Calculated properties

CsYCdSe3 (space group Cmcm) by DFT-PBEsol => calculated smallest direct gap 2.075 eV; vs lab value: optical gap = 2.54 eV (for light along the 11.1 Å axis, at an unstated temperature, by optical absorption, on a single crystal)
Hf₃ZrO₈ (space group I-42m, No. 121), (100)-plane biaxial strain: -1.2% by DFT-PBE => calculated smallest direct gap 4.447 eV
HgPtF₆ (space group R-3m, No. 166) by PBE0@PBE => calculated smallest direct gap 4.326 eV
GeSi₃O₈ (space group Immm, No. 71) by PBE0@PBE => calculated smallest direct gap 6.279 eV